DFT results

monoclinic Hf5Sn2Te3Se9 (Cm) by r²SCAN+rVV10 -> formation enthalpy -1.20 eV/atom
triclinic EuMoO4Cl (P-1) by DFT-r2SCAN -> formation enthalpy -2.49 eV/atom
rhombohedral ZrVF6 (R-3) by r²SCAN+rVV10 -> formation enthalpy -3.68 eV/atom
monoclinic La3Ni5Zn4 (Cm), non-spin-polarized by DFT-r2SCAN -> formation enthalpy -0.25 eV/atom
orthorhombic GdCo2Ni4Si4 (Amm2) by DFT-r2SCAN -> formation enthalpy -0.62 eV/atom
AgTe3 (C2) by DFT-r2SCAN -> formation enthalpy 0.04 eV/atom
tetragonal Lu2BiO2 (I4/mmm) by DFT-r2SCAN -> formation enthalpy -2.87 eV/atom
GeSb2O6 (P312) by r²SCAN+rVV10 -> formation enthalpy -1.58 eV/atom
ScFe2B2 (I4/mmm) by DFT-PBE -> formation enthalpy -0.54 eV/atom
tetragonal K4NaMn6Sb6 (I4/mmm) by DFT-PBE -> formation enthalpy -0.18 eV/atom
Ti3Co20B6 (Fm-3m) by DFT-r2SCAN -> formation enthalpy -0.27 eV/atom
NbMo2B6 (P6/mmm) by DFT-r2SCAN -> formation enthalpy -0.43 eV/atom
Nb2AsTe2 (R-3m) by r²SCAN+rVV10 -> formation enthalpy -0.54 eV/atom
Rb2AgNbSe4 (Fddd) by DFT-PBE -> formation enthalpy -0.95 eV/atom
tetragonal Rh2VSb (I4/mmm) by DFT-r2SCAN -> formation enthalpy -0.48 eV/atom
AgF2 (I-4m2) by DFT-r2SCAN -> formation enthalpy -1.16 eV/atom [experimental value: AgF2 (Pbca): formation enthalpy = -354 kJ/mol (298.15 K)]
monoclinic MnFeF6 (P2/c) by r²SCAN+U -> formation enthalpy -2.68 eV/atom
β-HgCrO4 by DFT-r2SCAN -> formation enthalpy -1.32 eV/atom
TlAuSe3 (C2/c) by r²SCAN+rVV10 -> formation enthalpy -0.16 eV/atom
tetragonal UNpF9 (P422) by DFT-r2SCAN -> formation enthalpy -3.78 eV/atom
AlOCl (Pmmn) by r²SCAN+rVV10 -> formation enthalpy -2.69 eV/atom [experimental value: formation enthalpy = -794.8 kJ/mol (powder, 298 K, solution calorimetry)]
cubic Ta4Rh3B3 (Pm-3m) by DFT-r2SCAN -> formation enthalpy -0.26 eV/atom
orthorhombic LiScSi2O6 (Pbcn) by DFT-r2SCAN -> formation enthalpy -3.17 eV/atom
tetragonal TlGaSe2 (I-4m2) by HSEsol -> formation enthalpy -0.60 eV/atom